Simulation summary

- Zr2Ti2IrCu (space group P4/mmm), 1 + 1 superlattice: r²SCAN+SOC average volume per atom 17 Å^3/atom
- BaSr3In4As2P2 (space group I4mm), 1 + 1 superlattice: HSE06 average volume per atom 31 Å^3/atom
- orthorhombic Rb2AgP (space group Cmcm): r²SCAN average volume per atom 31 Å^3/atom
- monoclinic RbGdSeS (space group P2/m): PBEsol average volume per atom 29 Å^3/atom
- monoclinic MnZnMo2O8 (space group P2), superlattice with 1/1 periodicity: PBEsol average volume per atom 11 Å^3/atom
- cubic Ru2SiGe (space group Fm-3m), superlattice with 1/1 periodicity: r²SCAN average volume per atom 13 Å^3/atom
- η-AuSn4 (space group Ccce): PBEsol average volume per atom 25 Å^3/atom; vs measured: AuSn4 (Aea2): volume 24.84 Å³/atom (diffraction)
- tetragonal Ca2Pd4SnGeSi2 (space group P4mm), superlattice with 1/1 periodicity: r²SCAN average volume per atom 19 Å^3/atom
- rhombohedral CsSbTe2 (space group R3m): PBEsol average volume per atom 38 Å^3/atom
- orthorhombic HfScGa4 (space group Pmma), superlattice with 2/2 periodicity: PBEsol average volume per atom 17 Å^3/atom
- tetragonal Zr2Co (space group I4/mmm): PBEsol average volume per atom 18 Å^3/atom; vs measured: Zr2Co (I4/mcm): volume 18.62 Å³/atom (diffraction)
- SrCaO2 (space group R-3m), 1 + 1 superlattice: HSE06 average volume per atom 16 Å^3/atom
- tetragonal Pt6AgAu (space group P4/mmm), superlattice with 2/2 periodicity: MACE-MPA-0 (machine-learned potential) average volume per atom 16 Å^3/atom
- rhombohedral PbSnTe2 (space group R3m): PBEsol average volume per atom 33 Å^3/atom
- orthorhombic La2Cu2Zn4SiGe (space group Pmm2), superlattice with 1/1 periodicity: r²SCAN average volume per atom 18 Å^3/atom
- ZnCdTi2O6 (space group R3), 2 + 2 superlattice: r²SCAN average volume per atom 11 Å^3/atom